Simulation summary

compound	space group	method	theoretical lowest direct bandgap [eV]	measured
WSSe	#156	HSE06@PBE	1.720	WSSe (alloy, P63/mmc): optical gap 1.77 eV (1 layer, micro-photoluminescence peak)